Simulation summary

Zn2Sn2AsP3 (P3m1) was studied in hybrid DFT (HSE06), where its calculated bandgap energy equals 0.36 eV.

Within hybrid DFT (HSE06), platinum oxide (PtO2) (P63mc) is found to have a calculated bandgap energy of 3.01 eV. Measurements on PtO2 (P-3m1) find a band gap of 1.3 eV (film, optical).

vanadium selenide (VSe) (P4/nmm) was studied in r²SCAN+rVV10, where its calculated bandgap energy equals 0.00 eV.

Within r²SCAN+U, Li2FeBO4 (Pc) is found to have a calculated bandgap energy of 3.25 eV.

Within hybrid DFT (HSE06), LiPO3 (Pbcn) is found to have a calculated bandgap energy of 7.83 eV.

Within hybrid DFT (HSE06), LiCrTiO4 (Imma) is found to have a calculated bandgap energy of 3.45 eV.

yttrium magnesium sulfide (Y2Mg6S9) (P-31m) was studied in DFT (PBE), where its calculated bandgap energy equals 2.32 eV.

sodium lanthanum iodide (Na3LaI6) (C2) was studied in DD-r²SCANH with spin-orbit coupling, where its calculated bandgap energy equals 5.12 eV.

Within r²SCANh, strontium silver oxide (SrAg6O8) (Fm-3m) is found to have a calculated bandgap energy of 0.00 eV.

magnesium scandium aluminum oxide (MgScAlO4) (R3m) was studied in DFT (r2SCAN), where its calculated bandgap energy equals 5.07 eV.

K2PoO3 (P63) was studied in hybrid DFT (HSE06), where its calculated bandgap energy equals 4.77 eV.

NaNO3 (Pnma) was studied in r²SCAN+rVV10, where its calculated bandgap energy equals 3.10 eV.

Within DFT (r2SCAN), the Ti-Au-Al compound TiAuAl (F-43m) is found to have a calculated bandgap energy of 0.84 eV.

Within hybrid DFT (HSE06), cesium thallium bismuth chloride (Cs2TlBiCl6) (Fm-3m) is found to have a calculated bandgap energy of 2.48 eV.

Within hybrid DFT (HSE06), rubidium barium yttrium fluoride (RbBaYF6) (P-6) is found to have a calculated bandgap energy of 8.81 eV.

Within hybrid DFT (HSE06), sodium gold iodide (Na5AuI4) (I4/mmm) is found to have a calculated bandgap energy of 2.99 eV.

Within HSEsol, Na2AgAs (Cmcm) is found to have a calculated bandgap energy of 1.16 eV.

Within r²SCAN+rVV10, Mn(OH)Br (P63mc) is found to have a calculated bandgap energy of 2.84 eV.

Within PBE0, BaSiF6 (R-3m) is found to have a calculated bandgap energy of 10.82 eV.

NaGdAu2Ge2 (P-3m1) was studied in DFT (PBE), where its calculated bandgap energy equals 0.00 eV.

manganese platinum oxide (MnPt3O6) (Cmmm) was studied in hybrid DFT (HSE06), where its calculated bandgap energy equals 1.28 eV.

Within DFT (r2SCAN), Li2RuSbO6 (Pnn2) is found to have a calculated bandgap energy of 1.37 eV.

Ra2LaOsO6 (Fm-3m) was studied in hybrid DFT (HSE06), where its calculated bandgap energy equals 1.98 eV.

zirconium selenide (ZrSe2) (P-3m1) was studied in HSE06+D3, where its calculated bandgap energy equals 0.55 eV. As measured, it has a band gap of 1.18 eV.